First-principles data

[HSE06] Al3TlK2F12 (R-3m, #166): theoretical band gap Eg = 6.74 eV
[r²SCAN] InCo4Yb7Ge12 (P4/m, #83): theoretical band gap Eg = 0.00 eV
[HSE06] BiRbS2 (R-3m, #166): theoretical band gap Eg = 2.06 eV [measured: band gap = 1.36 eV (300 K, thermal gap)]
[HSE06] IrSnS (P21/c, #14): theoretical band gap Eg = 0.75 eV
[r²SCAN] AlZn3Y4 (Pmmm, #47): theoretical band gap Eg = 0.00 eV
[HSE06] Ce2LiRbS4 (Cmcm, #63): theoretical band gap Eg = 2.60 eV
[r2SCAN+rVV10] AlMgKSb2 (C2/m, #12): theoretical band gap Eg = 1.14 eV
[HSE06] U2MgRb2Te6 (C2/m, #12): theoretical band gap Eg = 1.89 eV
[HSE06] ScFeO3 (P63/mmc, #194): theoretical band gap Eg = 3.04 eV
[HSE06] C9H8Cl2O (P21/c, #14): theoretical band gap Eg = 3.75 eV
[HSE06] Au3MnTe4 (P-43m, #215): theoretical band gap Eg = 0.00 eV
[HSE06] PrLaK2O4 (P2/m, #10) (remark: 4f levels left out): theoretical band gap Eg = 5.02 eV
[HSE06] CsK2InCl6 (R3): theoretical band gap Eg = 5.27 eV
[r2SCAN+rVV10] LiTl3U2Se6 (C2/m): theoretical band gap Eg = 0.00 eV
[HSE06] Pt3Cu2O8 (P-1, #2): theoretical band gap Eg = 2.29 eV
[r²SCAN] AuIrS4 (P2/m): theoretical band gap Eg = 0.62 eV